[PET-OMAD-S (machine-learned potential)] NbAl3 [P4/mmm]: shear modulus (Hill average) = 31.37 GPa, Young's modulus (Hill average) = 85.62 GPa, elastic constant C11 = 218.6 GPa, elastic constant C12 = 75.75 GPa, elastic constant C13 = 26.36 GPa, elastic constant C33 = 253.5 GPa
[PBEsol] La2RhNiB2N2 [P-4m2]: resistivity at 300 K = 19 μΩ cm
[r2SCAN] Co4NiPd3Si4 [I-42m]: net magnetic moment = 0.4 μB per atom
[rev-vdW-DF2] Cd3ZnS4 [P-43m]: volume = 24 Å³ per atom
[r2SCAN] stannite-type copper cadmium tin sulphide, +1.2% uniaxial strain along [100]: volume = 21 Å³ per atom
[r2SCAN] GeSbF5 [C2/c] (remark: doubtful): mean electron effective mass = 0.59 electron masses
[r2SCAN] calcium metaniobate [C2/m], +1% biaxial strain in the (001) plane, other dimensions held: static dielectric constant = 16 [measured: unstrained CaNb2O6 (Pbcn): static permittivity 22.8 (298 K, component 11, at 5-500 kHz)]
[PBEsol] ScTiZn4Al2 [P4/mmm]: volume = 15 Å³ per atom
[PBEsol+D3(BJ)+SOC] Ga4NAs3 [Pmm2]: computed band gap = 0.0 eV
[HSE06] BaSrBi2O2Te3 [Cm]: computed band gap = 1.7 eV
[r2SCAN+D3(BJ)] gallium orthoniobate [Cmcm]: volume = 12 Å³ per atom [measured: GaNbO4 (C2): volume 12.59 Å³/atom (diffraction)]
[LDA] GaAl2NAs2 [Imm2]: computed band gap = 0.0 eV
[HSE06+D3(BJ)] Ta2Te [P4/nmm] (remark: without LO-TO splitting): highest zone-center phonon frequency = 197 cm⁻¹
[PBEsol] NbPtCu4 [F-43m], +0.8% biaxial strain in the (110) plane (remark: without LO-TO splitting): highest zone-center phonon frequency = 381 cm⁻¹
[LDA] Nb3RuCN2 [Imm2]: density of states within about 0.2 eV of the Fermi level = 0.538 states/eV per atom
[MACE-MPA-0 (machine-learned potential)] ScBi2InO6 [R3]: volume = 15 Å³ per atom